DFT results

1. CsIF6 (R-3m): GGA-PBEsol (remark: without LO-TO splitting) highest Γ-point phonon frequency 560 cm⁻¹
2. HfTiAsB (P63mc), fixed HfTiAsP cell: LDA (VWN) DOS near EF (about ±0.2 eV) 0.422 states/eV per atom
3. La2S2HF (Pmma): r²SCAN average volume per atom 19.0 A^3/atom
4. UCo2Ge2 (I4/mmm): PBEsol+SOC (remark: doubtful: the cells may be in different spin or electronic states, so their differences needn't come from the stated change) magnetic moment per atom 0.00 μB/atom
5. Ta3Ag (Pm-3n): GGA-PBEsol bulk modulus K 200 GPa
6. Ti2S (P63/mmc), fixed Hf2S cell: DFT-LDA calculated Eg 0.00 eV [measured: unstrained Ti2S (Pnnm): band gap = 0 eV (metallic, no gap)]
7. InGa6As5Sb2 (Imm2): r²SCAN (remark: doubtful: the gap is so narrow that the bands may be crossed or inverted) calculated direct band gap 0.114 eV
8. 8H-SiC: HSE average volume per atom 10.3 A^3/atom [measured: volume = 10.34 Å³/atom (8-layer polytype, diffraction)]
9. CoBiO3 (Pm-3m): SCAN+rVV10 calculated direct band gap 1.133 eV
10. TiV3In2C2 (P3m1): AM05 (remark: doubtful: it includes the strain energy of another functional's geometry) heat of formation -0.50 eV atom⁻¹
11. Ga3AlAsSb3 (R3m), fixed Ga3AlPSb3 cell: OFR2 calculated Eg 0.00 eV
12. La2Pt3ZnSn4 (P-4m2): r²SCAN unit-cell parameter a 4.577 Å, lattice constant c 10.88 Å, calculated density 10.22 g/cm^3, mean NN distance 2.814 Å, minimum first-shell distance around Sn 2.619 Å, longest Sn–neighbour distance in the first coordination sphere 2.702 Å
13. Pd8Zn2Bi (C2/m): PET-OMat-S (machine-learned potential) lowest Γ-point phonon frequency excluding acoustic modes (imaginary reported as negative) 63.34 cm⁻¹
14. Cs2MgBr2Cl2 (I4/mmm): PET-MAD-S 1.6 (machine-learned potential) heat of formation -2.18 eV atom⁻¹
15. Ag7Pt2 (I4/mmm): PET-OMat-S (machine-learned potential) heat of formation 0.00 eV atom⁻¹
16. BaSrLaTaO6 (Cm), -1.5% axial strain in the [001] direction: TM calculated Eg 3.75 eV